SnS, ultrathin sheet
functional: DFT-PBE
ionization potential: 4.6 eV

NbWCP (Pmma)
functional: DFT-PBEsol
atomic volume: 13 Å³/atom

2H delafossite CuInO2
functional: WC
atomic volume: 14 Å³/atom
observed: CuInO2 (R-3m): volume 13.60 Å³/atom (diffraction)

ScInGa2O6 (P3m1, no. 156)
functional: mBJ
remark: doubtful
hole effective mass (harmonic mean over directions): 2.207 m_e

MgHgF4 (Cmmm, no. 65), -1.6% biaxial strain in the (100) plane
functional: CHGNet 0.3.0 (machine-learned potential)
atomic volume: 14 Å³/atom

WMoTe4, ultrathin sheet
functional: MS2
ionization potential: 4.9 eV

VMn5P4 (Cmc2_1, no. 36)
functional: DFT-PBE
atomic volume: 12 Å³/atom

Bi3SbSe6 (R3m, no. 160)
functional: PET-MAD-S 1.6+D3(BJ) (machine-learned potential)
single-crystal elastic constant C44: 20.68 GPa
ν (Hill average): 0.263

Hf2N2O (P2, no. 3)
functional: DFT-PBEsol
atomic volume: 12 Å³/atom

SnO2 (Fd-3m, no. 227)
functional: DFT-PBE
calculated band gap: 1.9 eV
observed: SnO2 (P42/mnm): band gap 3.7 eV (n-type)

BN (Fmm2, no. 42)
functional: non-SCC DFTB+LJ (tight binding)
remark: doubtful: it includes the strain energy of another functional's geometry
relative total energy (P63/mmc phase taken as zero): 3.22 meV atom⁻¹

CaCl2 (Fm-3m, no. 225)
functional: PET-MAD-S 1.6 (machine-learned potential)
lowest zone-center optical phonon frequency (negative if imaginary): 156.8 cm⁻¹

Li4SiO4 (Cmcm, no. 63)
functional: vdW-DF-cx
remark: doubtful: it includes the strain energy of another functional's geometry
heat of formation: -2.4 eV atom⁻¹
observed: Li4SiO4 (P21/m): formation enthalpy -543.2 kcal/mol (single crystal, 298 K)

Pb3ZrTi2O9 (Cmm2, no. 35)
functional: DFT-PBE
hole effective mass (harmonic mean over directions): 0.585 m_e

hexagonal BaTiS3 (P6_3/mmc, no. 194)
functional: HSE03
remark: doubtful: the step to a band edge, which was taken from another method's bands, may not hold here
calculated band gap: 0.0 eV
observed: band gap 0.27 eV (lowest infrared absorption edge)

TiCl3, ultrathin sheet
functional: DFT (r2SCAN)
average DOS within approximately ±0.2 eV of the Fermi level: 0.826 states/eV per atom
spin polarisation of the electronic states near the Fermi level: 100 %
largest atomic spin magnetic moment: 0.786 μ_B

WAs (I4_1md, no. 109), on the lattice of TaAs
functional: PW91
average DOS within approximately ±0.2 eV of the Fermi level: 0.684 states/eV per atom
average v_F: 3.806 10⁵ m/s

WTiO4 (Imm2, no. 44), +3.6% biaxial strain in the (001) plane, other dimensions held
functional: DFT-PBEsol
average DOS within approximately ±0.2 eV of the Fermi level: 0.360 states/eV per atom
average in-plane normal stress (+ tensile, − compressive): 10.93 GPa

HfSnO4 (Cmmm, no. 65), +2.4% biaxial strain in the (001) plane
functional: LAK
calculated smallest direct gap: 3.146 eV

tetragonal LaOCl (P4/nmm, no. 129), -1.5% biaxial strain in the (001) plane
functional: DFT-PBE
strain energy: 3.403 meV atom⁻¹
average in-plane normal stress (+ tensile, − compressive): -1.784 GPa

LuCuNI (P3m1)
functional: PET-OMat-S+D3(BJ) (machine-learned potential)
G_VRH: 36.23 GPa
E_VRH: 94.46 GPa
single-crystal elastic constant C11: 152.8 GPa
single-crystal elastic constant C12: 68.44 GPa
single-crystal elastic constant C13: 43.95 GPa
single-crystal elastic constant C33: 116.7 GPa

EuRu2GaAs (I4mm, no. 107)
functional: MACE-MPA-0 (machine-learned potential)
atomic volume: 19 Å³/atom

TaNb2N3 (P-6m2, no. 187), +0.75% biaxial strain in the (0001) plane
functional: PET-OMat-S (machine-learned potential)
atomic volume: 11 Å³/atom

Cu2ZnHfS4 (I-4, no. 82)
functional: revTPSS
remark: doubtful: it includes the strain energy of another functional's geometry
heat of formation: -0.7 eV atom⁻¹